DFT results

PET-OMat-S+D3(BJ) (machine-learned potential) gives trigonal ordered In$_{0.75}$Ga$_{0.25}$S [P3m1] (remark: without LO-TO splitting) a maximum zone-center phonon frequency (no LO-TO splitting) of 306 cm-1.
GGA-PBEsol gives CuPt-ordered Ga2PAs [R3m] (-1% biaxial strain in the (0001) plane) (remark: without LO-TO splitting) a maximum zone-center phonon frequency (no LO-TO splitting) of 353 cm-1.
GGA-PBE gives fluorite-type SrCl2 [Fm-3m] (remark: without LO-TO splitting) a maximum zone-center phonon frequency (no LO-TO splitting) of 171 cm-1.
PBE+D3(BJ) predicts that rhombohedral MgAl$_{2}$S$_{2}$Se$_{2}$ [R$\bar{3}$m] (-2.4% biaxial strain in (0001), no Poisson relaxation) (remark: without LO-TO splitting) has a maximum zone-center phonon frequency (no LO-TO splitting) of 590 cm-1.
GGA-PBEsol predicts that tetragonal ordered MgS$_{0.5}$Se$_{0.5}$ [P$\bar{4}$m2] (remark: without LO-TO splitting) has a maximum zone-center phonon frequency (no LO-TO splitting) of 326 cm-1.
MACE-MPA-0 (machine-learned potential) predicts that Li2Fe2CS [P4mm] (remark: without LO-TO splitting) has a maximum zone-center phonon frequency (no LO-TO splitting) of 556 cm-1.
r2SCAN meta-GGA gives tetragonal LaPd$_{2}$Ge$_{2}$ [I4/mmm] (remark: without LO-TO splitting) a maximum zone-center phonon frequency (no LO-TO splitting) of 218 cm-1.
PBE+D3(BJ) gives BiSbSe2Te [R3m] (remark: without LO-TO splitting) a maximum zone-center phonon frequency (no LO-TO splitting) of 181 cm-1. Experimentally, BiSbSe2Te (R3m) has a highest zone-centre phonon of 186.6 cm⁻¹ (5 K, polarised Raman scattering).
MACE-MPA-0 (machine-learned potential) gives NiBi2 [P31m] (remark: without LO-TO splitting) a maximum zone-center phonon frequency (no LO-TO splitting) of 189 cm-1.
DFT-LDA predicts that 1T-TiSe$_{2}$ (remark: without LO-TO splitting) has a maximum zone-center phonon frequency (no LO-TO splitting) of 316 cm-1.
PBE+D3(BJ) predicts that trigonal MgGeN$_{2}$ [P3m1] (remark: without LO-TO splitting) has a maximum zone-center phonon frequency (no LO-TO splitting) of 809 cm-1.
GGA-PBEsol gives MgSiP2 [P3m1] (remark: without LO-TO splitting) a maximum zone-center phonon frequency (no LO-TO splitting) of 533 cm-1.